crystal & space group & system & experimental value & functional & remark & top zone-centre optical mode [cm-1] \\
\hline
ordered AlAs$_{0.8}$Sb$_{0.2}$ & Imm2 & - & - & GFN1-xTB (tight binding) & without LO-TO splitting & 369 \\
Ga$_{2}$CdPt$_{2}$ & P-3m1 & - & - & HSE06 & without LO-TO splitting & 220 \\
CaCu5-type Pt$_{5}$Sr & - & +1.2% biaxial strain in the (10-10) plane & - & PBEsol & without LO-TO splitting & 213 \\
Hg$_{3}$CdMgS$_{5}$ & R3m & - & - & r2SCAN & without LO-TO splitting & 359 \\
AlGaMgSeSTe$_{2}$ & P1 & +1.5% biaxial strain in the (010) plane, other dimensions held & - & r2SCAN & without LO-TO splitting & 392 \\
BaSr3Mg2As4 & Cm & +1.5% uniaxial strain along [001] & - & r2SCAN & without LO-TO splitting & 276 \\
PdTa & P4/nmm & -3% biaxial strain in the (001) plane & - & PBEsol & without LO-TO splitting & 209 \\
GaCu$_{2}$Zr & Fm-3m & - & - & LDA & without LO-TO splitting & 218 \\
Ag$_{7}$P & Fm-3m & - & - & PET-MAD-S 1.6 (machine-learned potential) & without LO-TO splitting & 176 \\
RaSnO3 & Pm-3m & - & - & LDA & without LO-TO splitting & 592 \\
Zr$_{2}$HfS$_{2}$Se$_{4}$ & P3m1 & - & - & rVV10 & without LO-TO splitting & 303 \\
PbSi$_{7}$C$_{8}$ & F-43m & - & - & PBEsol & without LO-TO splitting & 810 \\
MoZnO$_{4}$ & I4$_{1}$/a & - & MoZnO4 (P2/c): highest zone-centre phonon 878 cm⁻¹ (powder, FT-Raman) & r2SCAN & without LO-TO splitting & 871 \\
Si$_{4}$GeC$_{3}$ & P-43m & +0.8% biaxial strain in the (001) plane & - & PBEsol & without LO-TO splitting & 646 \\
AlCuNiTi & F-43m & +1% biaxial strain in the (001) plane, other dimensions held & - & EAM (force field) & without LO-TO splitting & 244 \\
Mg3Cd4S5Se2 & R3m & - & - & PBEsol & without LO-TO splitting & 375 \\